Ir5La3Si (C2/m) by PBE → density ρ 13.64 g/cm³, energy relative to competing phases 49 meV per atom, cohesive energy E_c 6.77 eV per atom, DOS(E_F) 0.62 per eV per atom
CaRu3As2 (P6/mmm) by r²SCAN+rVV10 (remark: the magnetic order is undecided) → maximum local magnetic moment 0.39 μB, μ_0M_s 0.14 T, magnitude of the spin polarisation P at the Fermi energy 33 %, energy gain of the FM state over the most stable alternative spin configuration 2.5 meV per magnetic atom
silver fluosilicate (Fm-3m) by HSE06 → calculated E_g^dir 4.95 eV, density ρ 4.94 g/cm³, energy relative to competing phases 27 meV per atom
YAsSe (Pnma) by r2SCAN → mean atomic volume 22.5 Å³/atom
CrPt5O12 (P2/m) by r2SCAN → calculated bandgap 0.00 eV
SnPtTh (P6_3mc) by r2SCAN → formation energy -1.08 eV per atom
ULa6O12 (R-3) by r2SCAN → magnetic moment 0.00 μ_B/atom
sodium zinc orthophosphate (Cmcm) by a learned potential, harmonic, on a structure that the potential relaxed and DFT didn't → lowest Γ-point optical phonon frequency from a machine-learned potential (negative if imaginary) 76 cm^-1, highest Γ-point phonon frequency without LO-TO splitting (machine-learning potential) 1087 cm^-1, phonon ω_min over cell-doubling q (ML potential, < 0 if imaginary) 37 cm^-1, largest imaginary phonon frequency from a machine-learning potential (given as negative, 0 if none) 0 cm^-1, maximum phonon frequency (machine-learning potential) 1166 cm^-1, ⟨ω_ph⟩ (ML potential) 448 cm^-1
Li2AgF5 (C2/c) by r²SCAN+rVV10 → formation energy -2.18 eV per atom
Mg(ClO4)2·4H2O (C2/m) by a fit to the RPA's screening (on r²SCAN's bands) → inverse screening length 1.40 Å⁻¹
YKTe2 (R-3m) by r2SCAN → mean atomic volume 35.7 Å³/atom
cubic rubidium trichloromanganate by HSE06 → formation energy -1.84 eV per atom [expt.: RbMnCl3 (hexagonal, hexagonal BaTiO3 type, P63/mmc): formation enthalpy -224.7 kcal/mol (298 K, solution calorimetry)]
PdTiSi (P-62m) by r2SCAN → mean atomic volume 14.8 Å³/atom
CsBCl4 (P4_2/nmc) by r²SCAN+rVV10 → mean atomic volume 29.3 Å³/atom
chromium(IV) fluoride (Fdd2) by r²SCAN+rVV10 (remark: the magnetic order is undecided) → magnetic moment 0.40 μ_B/atom
NiAg2F6 (C2/m) by r²SCAN+U → mean atomic volume 13.2 Å³/atom
CuLi2N (Cmcm) by r²SCAN+rVV10 → formation energy -0.36 eV per atom
PtNiNb (P4_2nm) by r2SCAN → formation energy -0.51 eV per atom
Mn2VF6 (C2/m) by r2SCAN → maximum local magnetic moment 4.23 μB, μ_0M_s 0.20 T, energy gain of the FM state over the most stable alternative spin configuration -22 meV per magnetic atom
Ba2GeS4 (Pnma) by r²SCAN+rVV10 → mean atomic volume 26.9 Å³/atom [expt.: volume 26.92 Å³/atom (diffraction)]
Li2CoGeO4 (Pmn21) by r²SCAN+U → density ρ 4.04 g/cm³, energy relative to competing phases -28 meV per atom
BaRu2O6 (P63/mmc) by r2SCAN → density ρ 5.59 g/cm³, energy relative to competing phases 132 meV per atom, cohesive energy E_c 5.06 eV per atom
Bi3ZnSm5 (P6_3/mcm) by the free ion's multiplets → free-ion μ_eff of the f ion at 300 K 1.6 μB
Ba4Cu3ReO12 (R-3m) by PBEsol → maximum local magnetic moment 0.89 μB, μ_0M_s 0.00 T, energy gain of the FM state over the most stable alternative spin configuration -20 meV per magnetic atom
SnCu3 (P6_3/mmc) by r2SCAN → B_0 124 GPa [expt.: SnCu3 (Pmmn): bulk modulus 113.8 GPa (ultrasonic pulse-echo)]
Ra (Im-3m) by r2SCAN → formation energy 0.00 eV per atom
CuNiMg2 (Fm-3m) by PBE → B_0 80 GPa
Cr2SbO6 (P2_1) by r²SCAN+U → density ρ 5.74 g/cm³, energy relative to competing phases 1 meV per atom, DOS(E_F) 0.07 per eV per atom
RbFeBr3 (I4/mcm) by r2SCAN → formation energy -1.22 eV per atom
Co2YKO5 (P4/mmm) by r²SCAN+U+rVV10 → calculated bandgap 0.81 eV
Ni2Sc (Fd-3m) by r2SCAN → shear modulus 67 GPa, E 177 GPa
BiTiLu (I4/mmm) by r2SCAN → shear modulus 37 GPa, E 94 GPa